DFT results

crystal; symmetry; functional; remark; volume [Å³ per atom]; measured
Cs3Sb2Br9 (cesium antimony bromide); P-3m1; r2SCAN; -; 38.6; volume 37.80 Å³/atom (diffraction)
chalcopyrite ZnSnP2; I-42d; r2SCAN+D3; -; 22.3; -
wulfenite (PbMoO4); I41/a; revPBE+D3; D3 may have made this false; 15.2; volume 14.88 Å³/atom (diffraction)
Ag1 Hf1; P4/nmm; BEEF-vdW; -; 20.0; -
Cr1 Na1 O6 Si2; C2/c; HSEsol; -; 10.3; volume 10.46 Å³/atom (diffraction)
WOF4; P-1; rVV10; -; 14.2; WOF4 (C2/m): volume 14.86 Å³/atom (diffraction)
In2 S5 Zn2; R3m; SCAN; -; 22.0; volume 22.00 Å³/atom (diffraction)
Ag1 Bi1 P2 Se6; R-3; revPBE+D3; -; 23.8; volume 25.30 Å³/atom (293 K, diffraction)
Sb2O5 (antimony(V) oxide); C2/c; PBE; -; 12.1; volume 11.37 Å³/atom (diffraction)
marcasite-type chromium diantimonide; -; PBE+D3; D3 may have made this false; 22.1; volume 22.59 Å³/atom (diffraction)
Cs4 Ge1 P4 Se12; Pca21; HSE06+D3; -; 30.4; volume 32.01 Å³/atom (293 K, diffraction)
blue bronze K3Mo10O30; -; rev-vdW-DF2; -; 14.2; volume 14.08 Å³/atom (diffraction)
Ag5 Cs1 Te3; P42/mnm; BLYP; it relaxed far from the starting structure; 33.0; volume 27.51 Å³/atom (diffraction)
kyawthuite (BiSbO4); C2/c; BEEF-vdW; -; 13.9; volume 12.86 Å³/atom (293 K, diffraction)
filled skutterudite CeFe4P12; Im-3; RPBE; -; 14.1; -
nine-layer rhombohedral barium ruthenate; -; SCAN; -; 13.8; volume 13.78 Å³/atom (diffraction)
fcc palladium; -; optB86b-vdW; -; 14.9; volume 14.75 Å³/atom (diffraction)
Ni12 P7 Yb2; P-6; PBE+U; -; 12.8; volume 12.36 Å³/atom (diffraction)
Cd1 Eu1 Ge1 S4; Ama2; AM05; -; 23.2; -
Ba4 Na1 O12 Sb3; Im-3m; r2SCAN+D3; -; 14.1; volume 14.18 Å³/atom (298 K, diffraction)
Ni1 Sc1; Pm-3m; r2SCAN+D4; -; 15.4; volume 15.94 Å³/atom (diffraction)
ThO2 (thoria); Fm-3m; PET-MAD (a learned potential that was trained on r2SCAN), at its own relaxed structure and not DFT's; -; 14.7; volume 14.63 Å³/atom (diffraction)
B2 ScAu; -; HSEsol; -; 19.0; volume 19.14 Å³/atom (diffraction)
C54 titanium disilicide; -; PBEsol; -; 13.8; volume 14.14 Å³/atom (diffraction)